Calculated properties

tantalum nitride (P6_3/mmc) was studied in PET-OMat-S (machine-learned potential), where its lowest optical phonon at the zone centre (negative if imaginary) equals 130.9 cm⁻¹.
ordered Li0.5Na0.5CoO2 (C2/m) was studied in GGA-PBEsol, where its mean distance from the Na site to its 6 nearest neighbours equals 2.239 Å.
Cr3P (I-42m) was studied in r²SCAN, where its formation energy equals -0.14 eV per atom. In experiments on Cr3P (I-4), the formation enthalpy is -184 kJ/mol (give or take 0.017, at 298 K, from vapour pressures by Knudsen effusion).
Within GGA-PBE, rock-salt tantalum carbide (Fm-3m) is found to have a volume of 11.2 Å³ per atom. As measured, it has a volume of 11.04 Å³/atom (diffraction).
PtAuCd2Ge2 (R-3m) was studied in SevenNet-l3i5 (machine-learned potential), where its volume equals 21.9 Å³ per atom.
titanium nitride ((001) plane strained biaxially by +0.75%) was studied in GGA-PBE, where its lowest optical phonon at the zone centre (negative if imaginary) equals 483.6 cm⁻¹.
Within LDA, chromium diantimonide (Fdd2) is found to have a net magnetic moment of 0.00 μB per atom. As measured, CrSb2 (I4/mcm) has a saturation moment per atom of 0.4 μB (saturation moment).
ordered Mg0.625Cd0.375S (P222) was studied in PBEsol+D3(BJ), where its calculated smallest direct gap equals 2.278 eV.
GeSnO3 (Pm-3m) was studied in PBE0@PBE, where its calculated band gap equals 3.90 eV.
Lu2Si2O7 (C2/m) was studied in GGA-PBEsol, where its static dielectric constant equals 8.9.
Ru3Mo2NiCu2 (C222) was studied in GGA-PBEsol, where its density equals 10.85 g/cm³, its mean distance to the nearest neighbour equals 2.583 Å, its lattice constant a equals 5.207 Å, its lattice constant b equals 7.719 Å, its lattice constant c equals 5.185 Å and its mean distance from the Mo site to its 12 nearest neighbours equals 2.642 Å.
Within r²SCAN, vacancy-ordered double perovskite cesium hexachloroplumbate(IV) is found to have a volume of 32.6 Å³ per atom. Measurements on it find a volume of 31.38 Å³/atom (diffraction).
LaNiGe2O7 (Cmme) was studied in PBE+U, where its largest spin moment on one atom equals 1.830 μB.
Au3TaS2Te2 (Cmm2) ((010) plane strained biaxially by -0.8%) was studied in LDA, where its mean electron effective mass equals 0.25 electron masses.
cubic Laves phase CaNi2 ((001) plane strained biaxially by +2.4%) was studied in GGA-PBE, where its volume equals 15.9 Å³ per atom.
Fe4Ni (Fmmm) was studied in GGA-PBEsol, where its formation energy equals 0.02 eV per atom.
Sc2Ge2Te5 (P-3m1) ((0001) plane strained biaxially by +1.2%) was studied in HSE06, where its calculated band gap equals 1.05 eV.
ordered W0.5Mo0.5N (Imm2) (uniaxially strained by +2% along [100]) was studied in GGA-PBE, where its volume equals 10.4 Å³ per atom.
Within MACE-MPA-0 (machine-learned potential), CoIrAgCu (P3m1) is found to have an elastic constant C44 of 35.41 GPa, a Poisson's ratio (Hill average) of 0.333, a longitudinal speed of sound in a polycrystal of 4.268 km/s, a transverse speed of sound in a polycrystal of 2.137 km/s and an elastic Debye temperature of 295.5 K.
Within SevenNet-0 (machine-learned potential), LaLuCO (R3m) (remark: without LO-TO splitting) is found to have a highest zone-center phonon frequency of 492 cm⁻¹.
ordered Mg0.5Zn0.5O (Cm) (uniaxially strained by +1.5% along [001]) was studied in SevenNet-0 (machine-learned potential), where its volume equals 12.4 Å³ per atom.
Within LDA, Ga3Te2S (P-3m1) (P3m1 order with 17% unlike pairs) (remark: doubtful: it includes the strain energy of another functional's geometry) is found to have an energy relative to the P-3m1 order with 33% unlike pairs of -7.276 meV/atom.
titanium aluminide (P-6m2) (biaxially strained by +1.6% in the (11-20) plane, cell otherwise fixed) was studied in GGA-PBEsol, where its lowest optical phonon at the zone centre (negative if imaginary) equals 165.4 cm⁻¹.
Within PET-MAD-S 1.6 (machine-learned potential), Ag2HBr (P4/nmm) (remark: doubtful: it relaxed to a cell whose proportions differ from the given one's by over 8%) is found to have a lowest optical phonon at the zone centre (negative if imaginary) of -430.7 cm⁻¹.
Ni2PCl (P-4m2) (+3% biaxial strain in the (001) plane, other dimensions held) was studied in GGA-PBE, where its mean distance to the nearest neighbour equals 2.242 Å, its shortest distance from Cl to its first shell of neighbours equals 2.415 Å and its longest distance from Cl to its first shell of neighbours equals 2.415 Å.
Within GGA-PBEsol, ordered Hf0.5Zr0.5NbO4 (P-4m2) ((001) plane strained biaxially by -3%) (remark: doubtful) is found to have a density of states within about 0.4 eV of the Fermi level of 0.544 states/eV per atom.
Within GGA-PBE, w-boron nitride (uniaxially strained by +1.5% along [0001]) is found to have a volume of 6.1 Å³ per atom. In the lab, unstrained BN (F-43m) shows a volume of 5.91 Å³/atom (diffraction).
ordered AlP0.2As0.8 (R3m) ((0001) plane strained biaxially by -1%) was studied in GFN1-xTB (tight binding), where its volume equals 21.3 Å³ per atom.
Within GFN1-xTB (tight binding), rhombohedral graphite (C) (R-3m) (started as C2/m) is found to have a volume of 8.5 Å³ per atom. Measurements on it find a volume of 8.74 Å³/atom (diffraction).
PdNiGeSi (Pmc2_1) ((001) plane strained biaxially by +2%) was studied in GGA-PBE, where its lattice constant a equals 3.517 Å, its lattice constant b equals 6.186 Å, its lattice constant c equals 5.391 Å, its density equals 7.528 g/cm³, its mean distance to the nearest neighbour equals 2.384 Å and its shortest distance from Ni to its first shell of neighbours equals 2.367 Å.
corundum-type In2O3 (R-3c) was studied in GGA-PBEsol, where its mean electron effective mass equals 0.15 electron masses. In experiments on In2O3 (cubic, Ia-3), the electron mass is 0.3 m_e.
Sr2CaTi3O9 (Cmmm) (+1% uniaxial strain along [010]) was studied in LDA, where its longest distance from Ca to its first shell of neighbours equals 2.711 Å and its mean transverse strain equals -0.252 %.